* AlB2-type MnB2 (space group P6/mmm): r²SCAN maximum sphere-projected spin moment 2.90 μB [observed: ordered moment = 2.6 μB (for Mn, 77 K)]
* Ba2LuUO6 (space group Fm-3m): r2SCAN+U maximum sphere-projected spin moment 0.89 μB
* Tc₂O₅ (space group C2/c, #15): r²SCAN maximum sphere-projected spin moment 0.53 μB, min E(other magnetic orders) − min E(altermagnetic orders) -4.4 meV per magnetic atom
* LiUBrF₄ (space group C2/m, #12): r2SCAN+U maximum sphere-projected spin moment 1.63 μB
* K₄CoMo₄O₁₅ (space group P1̄, #2): r2SCAN+U maximum sphere-projected spin moment 2.62 μB
* YbBr₃ (space group C2/m, #12): r2SCAN+rVV10 maximum sphere-projected spin moment 0.79 μB
* LiAc₂RuO₆ (space group C2/m, #12): r²SCAN maximum sphere-projected spin moment 1.55 μB
* Na₃PaHf₂Se₆ (space group C2/m, #12): r²SCAN maximum sphere-projected spin moment 1.10 μB
* Rb2SrPaSe4 (space group P2/m): r2SCAN+rVV10 maximum sphere-projected spin moment 0.98 μB
* LaZrGa (space group P4/nmm, #129): r²SCAN maximum sphere-projected spin moment 0.17 μB
* Rb4AgCu3F12 (space group I4/mmm): r2SCAN+U maximum sphere-projected spin moment 0.89 μB
* PbMgNiO₄ (space group Imma, #74): r2SCAN+U maximum sphere-projected spin moment 1.70 μB, min E(other magnetic orders) − min E(altermagnetic orders) -8.5 meV per magnetic atom
* CoPd₂O₆ (space group P3̄1m, #162): r2SCAN+U+rVV10 maximum sphere-projected spin moment 1.08 μB
* CaCuCrTe₃ (space group P2₁/m, #11): r2SCAN+rVV10 maximum sphere-projected spin moment 3.18 μB
* LaUO₂I₂ (space group P4mm, #99): r2SCAN+rVV10 maximum sphere-projected spin moment 2.34 μB
* Sr₃Th₃NpN₈ (space group R3̄m, #166): r²SCAN maximum sphere-projected spin moment 1.15 μB
* ScRuSbO6 (space group P42nm): r²SCAN maximum sphere-projected spin moment 1.15 μB, min E(other magnetic orders) − min E(altermagnetic orders) -2.1 meV per magnetic atom
* Sc₃Fe (space group Immm, #71): r²SCAN maximum sphere-projected spin moment 2.03 μB
* dhcp Y (space group P6₃/mmc, #194): r²SCAN maximum sphere-projected spin moment 0.42 μB
* TiRh (space group P4/mmm): r²SCAN maximum sphere-projected spin moment 0.28 μB
* orthorhombic NaMnO₂: r2SCAN+U maximum sphere-projected spin moment 3.31 μB [observed: NaMnO2 (C2/m): ordered moment = 2.92 μB (for Mn)]
* NaCu(SO₄)F (space group C2/c, #15): r2SCAN+U maximum sphere-projected spin moment 0.77 μB, mean spin-splitting energy over the uppermost 1 eV of the occupied bands 0.042 eV, splitting between spin-up and spin-down bands averaged over the bottom 1 eV of empty states 0.015 eV, min E(other magnetic orders) − min E(altermagnetic orders) 0.1 meV per magnetic atom
* Ag₂CuPtO₄ (space group P2/m, #10): r2SCAN+U maximum sphere-projected spin moment 0.61 μB
* ScFePd4Ga2 (space group P4/mmm): r²SCAN maximum sphere-projected spin moment 3.27 μB